Simulation summary

Formula  Symmetry  Method  Remark  Cell volume per atom [Å³ per atom]  measured
orthorhombic TiNiGe  Pnma, orthorhombic  DFT (PBE)  -  14.1  -
monoclinic Ga6Te4SeS  Cm, monoclinic  PET-MAD-S 1.6+D3(BJ) (machine-learned potential)  -  28.6  -
tetragonal Ba2FeTaO6  P4/mmm, tetragonal  DFT (r2SCAN)  not the ground state  13.5  -
hexagonal Ta2NbP3  P-62m, hexagonal  PET-OMat-S (machine-learned potential)  -  16.0  -
open-framework Si (Si24)  Cmcm  DFT (PBE)  -  22.0  Si (Fd-3m): volume 20.02 Å³/atom (diffraction)
cubic V2HfSi  Fm-3m, cubic  DFT (PBEsol)  doubtful  14.3  -
tetragonal CaMnCoP2  I-4m2, tetragonal  PET-OMat-S (machine-learned potential)  -  14.8  -
monoclinic Mn2CoNiP2  P21/m, monoclinic  PET-OMat-S (machine-learned potential)  -  11.3  -
orthorhombic PtPdGeSi  Pmc21, orthorhombic  DFT (r2SCAN)  -  15.6  -
orthorhombic MoWSi2O8  Immm, orthorhombic  DFT (PBEsol)  -  9.4  -
monoclinic NaSb  P21/c, monoclinic  DFT (PBE)  -  30.4  volume 29.80 Å³/atom (diffraction)
tetragonal RuNi2Si3  P-4m2, tetragonal  DFT-LDA  -  13.0  -
hcp Mg  P63/mmc, hexagonal  MEAM (force field)  -  23.2  volume 23.24 Å³/atom (diffraction)
tetragonal PbTiO3  -  PET-OMAD-S (machine-learned potential)  doubtful: it relaxed to a cell whose proportions differ from the given one's by over 8%  12.6  volume 12.66 Å³/atom (90 K, diffraction)
tetragonal Sr2HfTiO6  P4/mbm, tetragonal  MACE-MPA-0 (machine-learned potential)  -  13.1  -
orthorhombic W2MoS9  Cmmm, orthorhombic  DFT (PBEsol)  -  27.3  -